Simulation summary

We ran DFT (r2SCAN) on MoIrPt (space group Imm2) and found that its volume is 14.9 Å³/atom.
When Li2Ge2S5 (space group Pmm2, no. 25) is calculated with r²SCAN+rVV10, the volume is 20.9 Å³/atom.
In the lab, MoTe2 (P63/mmc) shows a volume of 24.96 Å³/atom (diffraction). We ran vdW-DF3-opt2 on 1T-MoTe2 and found that its volume is 25.3 Å³/atom.
When HgSe7 (space group P3121) is calculated with r²SCAN+rVV10, the volume is 26.6 Å³/atom.
We ran DFT (r2SCAN) on MgIn2P12N22 (space group Pm) and found that its volume is 13.1 Å³/atom.
We ran r²SCANh on Cs2Lu4Ga4Hf4O21 (space group P3, no. 143) and found that its volume is 16.1 Å³/atom.
When La2MgS3 (space group P-3m1, no. 164) is calculated with r²SCAN+rVV10, the volume is 22.8 Å³/atom.
We ran r²SCAN+U on WMoO6 (space group P21/c) and found that its volume is 13.4 Å³/atom.
When Cu3Sn2Si3P6 (space group I-43m, no. 217) is calculated with DFT (PBEsol), the volume is 17.4 Å³/atom.
Measurements on RuB2 (Pmmn) find a volume of 8.97 Å³/atom (diffraction). When ReB2-type RuB2 (space group P63/mmc) is calculated with DFT (r2SCAN), the volume is 8.9 Å³/atom.
When Zr2MoTc3 (space group P63/mmc) is calculated with DFT (r2SCAN), the volume is 17.3 Å³/atom.
When Mg13Cr3S16 (space group Im-3, no. 204) is calculated with DFT (r2SCAN), the volume is 17.3 Å³/atom.